α-trimagnesium dibismuthide by PBE+D3 -> lattice constant a 4.627 Å, lattice constant c 7.315 Å [experiment: a = 4.675, c = 7.416 Å (La2O3 type, low-temperature alpha form)]
SnP<sub>2</sub>S<sub>6</sub> (R3) by GGA-PBE -> formation energy -0.28 eV/atom
spinel cadmium indium oxide (Fd-3m) by LAK -> formation energy -1.82 eV/atom
elpasolite caesium sodium bismuth chloride by r²SCAN -> lattice constant a 10.869 Å [experiment: a = 10.839 Å (cubic double perovskite, single crystal, 300 K, X-ray diffraction)]
CoNb2O6 (Pbcn) by PBE+D3 (remark: D3 may have made this false; of the electrons alone, at long wavelengths) -> refractive index 2.82, birefringence 0.290
CdP4 (P21/c) by optB86b-vdW -> volume 20.6 Å³/atom [experiment: volume = 20.67 Å³/atom (diffraction)]
KVO<sub>3</sub> (potassium vanadium trioxide) (Pbcm), geometry optimized at the r²SCAN-D4 level by r²SCAN (remark: of the electrons alone, at long wavelengths) -> refractive index 1.78, birefringence 0.125 [experiment: refractive index = 1.842 (at 589 nm, middle principal value), size of the birefringence = 0.142]
hauerite (manganese disulphide) by LAK (remark: in its own antiferromagnetic order) -> magnetic moment 0.00 μB/atom